Computed values

r²SCAN gives AgMnSi in F-43m a minimum optical phonon frequency ω_min at the Γ point (imaginary modes negative) of 182.4 cm^-1.
GGA-PBE predicts that LiCl in P63mc, #186 has a volume of 20.9 Å3/atom. When LiCl (Fm-3m) is measured, the volume is 17.00 Å³/atom (diffraction).
GGA-PBEsol gives a sheet of SnTe an average nearest-neighbour interatomic distance of 2.879 Å, a thickness d from the bottommost to the topmost atom of 3.129 Å, a length of lattice vector a of 4.464 Å, a b-axis lattice constant of 4.466 Å and a mean Te-site bond distance (CN = 5) of 3.109 Å.
rev-vdW-DF2 gives SiGe in R-3m, #166 a crystal density of 4.713 g/cm³, an average nearest-neighbour interatomic distance of 2.577 Å, a length of lattice vector a of 2.870 Å, a length of lattice vector c of 29.84 Å and a mean first-shell distance at the Si site of 2.577 Å.
GGA-PBEsol gives monoclinic RbTaO3 in C2/m, #12 a computed electronic band gap of 3.55 eV.
HSE06@PBE gives GaS in P63mc, #186 (in the GaSe lattice) a computed Eg^dir of 1.596 eV. When unstrained GaS (P63/mmc) is measured, the smallest direct gap is 2.92 eV (modulated reflectance at room temperature).
GGA-PBE predicts that BaCaO2 in P-6m2, #187 has a computed Eg^dir of 2.922 eV.
PBE+D3(BJ) gives Bi2Te3 in R-3m, #166 (under biaxial strain of -2.25% in the (0001) plane) a strain along the (0001) plane normal of 2.575 %.
HSE06@PBE predicts that CdZnS2 in Pm, #6 (under biaxial strain of -0.75% in the (001) plane) has a computed Eg^dir of 2.393 eV.
GFN1-xTB (tight binding) gives InGa3N3As in Amm2 a compression modulus of 82 GPa.
GGA-PBEsol gives Cu4NH in P-43m, #215 (remark: doubtful: the cell is unstable against strain in DFT) a c11 of 140.7 GPa, a c12 of 127.3 GPa and a c44 of -5.59 GPa.
DFT-LDA predicts that CuZn7C2 in P4/mmm (on the lattice of CuMn7C2) has an average nearest-neighbour interatomic distance of 1.996 Å and a mean first-shell distance at the Zn site of 2.388 Å.